Simulation summary

ordered Na0.75Li0.25Br0.25Cl0.75 (R3m, rhombohedral) / PBE / B_0 18 GPa
tetragonal BaSnF4, sheet, 2 layers / PBE+D3(BJ) / average nearest-neighbor distance ⟨d_NN⟩ 2.344 Å / thickness d from the bottommost to the topmost atom 19.39 Å / mean interlayer distance 11.04 Å
BaMnGe(100) slab (P4/nmm, tetragonal), 7.9 Å film / LDA (remark: doubtful: this method may have relaxed the cell to another structure than the given one) / DOS within ~0.2 eV of E_F 0.926 states/eV per atom / spin polarization near the Fermi level 4.39 % / maximum local spin moment 1.997 Bohr magnetons
TaVN(100) slab (P4/nmm, tetragonal), 6.1 Å film / PBE / theoretical energy band gap 0.00 eV
Hf2TiCN2(11-20) slab (P3m1, trigonal), 7.9 Å film / r2SCAN / surface energy per unit area 3.23 J/m²
ordered Al0.75Ga0.25As (P-43m, cubic) / PW91 / V/N 23.6 Å³ per atom
1T-SnSe2, sheet, 5 layers / PBE+D3(BJ) / electron affinity χ 5.30 eV [lab value: SnSe2 (P-3m1): electron affinity 5.18 eV (n-type)]
CaBe2As2 (C2/m) / PBE+D3 / V/N 17.3 Å³ per atom
Na2Au3(100) slab (Immm, orthorhombic), 4.8 Å film / PET-MAD-S 1.6 (machine-learned potential) / surface energy per unit area 0.69 J/m²
BaPb3(0001) slab (R-3m, rhombohedral), 22.6 Å film / PBE+D3(BJ) / DOS within ~0.2 eV of E_F 0.473 states/eV per atom
Sc4In3N7 (R-3m), Ti substituting for Sc (site 2 of 2), 25% Ti / PBE / theoretical energy separation between the highest filled and lowest empty states 0.000 eV
HfPdSi (Pnma, orthorhombic) / PET-OMat-S (machine-learned potential) / V/N 16.3 Å³ per atom [lab value: volume 16.05 Å³/atom (diffraction)]
LiCuS2(100) slab (Pnnm, orthorhombic), 5.8 Å film / PBEsol / ionization potential 6.34 eV
wurtzite CdTe (P63mc), neutral Cd vacancy, 36-atom cell, Te-rich / PBE (remark: doubtful: it includes the strain energy of another functional's geometry) / E_form 1.43 eV
zinc-blende GaP(110) slab (F-43m, cubic), 21.1 Å film / WC / ionization potential 5.32 eV [lab value: ionisation energy 6.01 eV ((110) face)]
alpha-AlF3, Va_F⁰, 32-atom cell / WC / theoretical max. energy gap near E_F 4.868 eV / theoretical energy separation between the highest filled and lowest empty states 1.284 eV [lab value: undoped AlF3 (R-3c): band gap 11.0 eV (approximate value)]